crystal	space group	system	experiment	theory	remark	result
Li2CdSiSe4	I-4	+2.4% biaxial strain in the (001) plane	-	LDA	-	electron band mass 0.23 m0
Cd3 Se2 Te1	P3m1, trigonal	P3m1 ordering, 33% unlike pairs	-	r²SCAN	-	volume per atom 31 Å3/atom
W2MoN3	P-6m2	-2% biaxial strain in the (0001) plane	-	PBE	-	near-Fermi-level density of states (DOS, window half-width ≈ 0.2 eV) 0.499 states/eV per atom; strain-induced change in total energy 18.00 meV per atom; mean in-plane stress σ_∥ (positive = tensile) -14.14 GPa
Ge4 S1 Se1 Te2	Pm, monoclinic	P = 1.5 GPa	-	HSE06@PBE	-	computed band-gap energy 0.5 eV
Br1 P1 Zn2	R3m, rhombohedral	(0001) biaxial strain, ε = -1%	-	PET-MAD-S 1.6+D3(BJ) (machine-learned potential)	-	strain-induced change in total energy 2.240 meV per atom; mean in-plane stress σ_∥ (positive = tensile) -1.537 GPa
Ge1 S4 Sb2	I-4m2, tetragonal	-	-	WC	doubtful: it includes the strain energy of another functional's geometry	formation energy from the elements -0.2 eV per atom
C4 Mo1 Si3	P3m1, trigonal	-	-	PET-OMAD-S (machine-learned potential)	-	min. optical phonon freq. at Γ (imag. as negative) 57.21 cm⁻¹
L12 Pt3In	Pm-3m	+0.8% biaxial strain in the (111) plane	unstrained Pt3In (Pm-3m): volume 15.86 Å³/atom (diffraction)	PBE	-	volume per atom 17 Å3/atom
C3 Ge1 Si4	P-4m2, tetragonal	-	-	PBEsol	-	volume per atom 12 Å3/atom
C2 N3 Nb4 Zr1	R3m, rhombohedral	(0001) biaxial strain, ε = +0.8%	-	PBEsol	-	computed band-gap energy 0.0 eV
Ba2 Fe1 O6 Ta1	P4/mmm, tetragonal	FM ordering	-	PBEsol	-	magnetization M 0.4 μ_B/atom
TiPtSi4	Amm2	-	-	r²SCAN	-	near-Fermi-level density of states (DOS, window half-width ≈ 0.2 eV) 0.471 states/eV per atom
Cs2 Hf1 S3	P2₁/m, monoclinic	-1.5% uniaxial strain parallel to [001]	-	PBEsol	-	strain-induced change in total energy 0.931 meV per atom; stress along the uniaxial loading direction (positive for tension) -0.653 GPa
C1 Ge5 Si4 Zr2	P3m1, trigonal	-	-	PBEsol	-	volume per atom 19 Å3/atom
Ba2 O6 Ti1 V1	P4/mmm, tetragonal	+1% uniaxial strain parallel to [001]	-	PBEsol	-	near-Fermi-level density of states (DOS, window half-width ≈ 0.2 eV) 0.250 states/eV per atom; spin polarisation of the electronic states near the Fermi level 39.74 %; highest spin moment of any atom 0.545 Bohr magnetons; strain-induced change in total energy 0.747 meV per atom; stress along the uniaxial loading direction (positive for tension) 2.214 GPa
Al2 Cu1	I4/mmm, tetragonal	+2% uniaxial strain parallel to [100]	-	PBEsol	doubtful	strain-induced change in total energy 2.273 meV per atom
F4 Na1 Sc1	P-6, hexagonal	(11-20) biaxial strain, ε = +2%	-	LDA	doubtful	electron band mass 7.37 m0
Ge3 O8 Sn1	P2, monoclinic	+1% uniaxial strain parallel to [001]	-	PBEsol	without LO-TO splitting	top zone-centre optical mode 764 cm⁻¹
Li4Fe3NiO8	R-3m	-2.4% biaxial strain in the (0001) plane	-	PBEsol	-	near-Fermi-level density of states (DOS, window half-width ≈ 0.4 eV) 0.614 states/eV per atom; spin polarisation of the electronic states near the Fermi level -59.01 %; mean in-plane stress σ_∥ (positive = tensile) -8.810 GPa
Mo2SSe3	-	sheet	-	LDA	doubtful	electron affinity 4.4 eV
Nb1 Se2 Te2 W1	P3m1, trigonal	(0001) biaxial strain, ε = -3%	-	rev-vdW-DF2	-	strain perpendicular to the (0001) plane 1.336 %
C1 Si6 Sn1	R3m, rhombohedral	-	-	PET-MAD-S 1.6 (machine-learned potential)	-	G_H 56.22 GPa; Young's modulus (Voigt–Reuss–Hill average) 141.1 GPa; single-crystal elastic constant C11 176.9 GPa; single-crystal elastic constant C12 58.65 GPa; single-crystal elastic constant C13 50.94 GPa; single-crystal elastic constant C33 187.1 GPa
Hg1 Se4 Te1 Zn4	Imm2, orthorhombic	(001) biaxial strain, ε = -1.2%	-	Stillinger-Weber (force field)	-	strain-induced change in total energy 2.319 meV per atom; mean in-plane stress σ_∥ (positive = tensile) -1.260 GPa
Cu2AuBi	F-43m	-	-	PET-MAD-S 1.6 (machine-learned potential)	-	single-crystal elastic constant C11 84.93 GPa; single-crystal elastic constant C12 105.0 GPa; single-crystal elastic constant C44 -74.82 GPa